DFT results

With r²SCAN+rVV10, we obtain for K2YNi4Ge4 (I4/mmm) a V/N of 22 Å³/atom.

With r2SCAN, we obtain for triclinic La3O4(NO3) (P-1, no. 2) a V/N of 17 Å³/atom.

Calculations on tetragonal SrAcMgAsO6 (P4_2/mmc, no. 131) with r2SCAN yield a V/N of 12 Å³/atom.

With r2SCAN, we obtain for monoclinic Zr3Tl2B4 (C2/m, no. 12) a V/N of 15 Å³/atom.

When AuSe (C2/m) is measured, the volume is 23.02 Å³/atom (diffraction). Calculations on beta-AuSe with r²SCAN+rVV10 yield a V/N of 24 Å³/atom.

Experiment gives BaI2 (Pnma) a volume of 42.18 Å³/atom (diffraction). Calculations on trigonal BaI2 (P-3m1, no. 164) with optB86b-vdW yield a V/N of 50 Å³/atom.

Calculations on LaV3O9 (Pna21) with PBEsol yield a V/N of 11 Å³/atom.

With r2SCAN, we obtain for Ca2Pt2O7 (Fd-3m) a V/N of 12 Å³/atom.

With HSE06, we obtain for Y3IrO6 (R-3) a V/N of 14 Å³/atom.

With r²SCAN+rVV10, we obtain for cubic NaBiTe2 (Fd-3m, no. 227) a V/N of 32 Å³/atom.

Calculations on triclinic Ag7ZnGa7ReTe4S12 (P1, no. 1) with r2SCAN yield a V/N of 23 Å³/atom.

With r²SCAN+rVV10, we obtain for monoclinic La2Bi9SnO2Se7 (Cm, no. 8) a V/N of 29 Å³/atom.

Calculations on cubic CaPbS2 (Fd-3m, no. 227) with r²SCAN+rVV10 yield a V/N of 25 Å³/atom.

Calculations on MoRuBi4 (P21212) with r²SCAN+rVV10 yield a V/N of 25 Å³/atom.

With r2SCAN, we obtain for trigonal Li5Hf3N6 (P31m, no. 157) a V/N of 11 Å³/atom.

Calculations on tetragonal Fe5As2Te2 (P4_2/m, no. 84) with r2SCAN yield a V/N of 18 Å³/atom.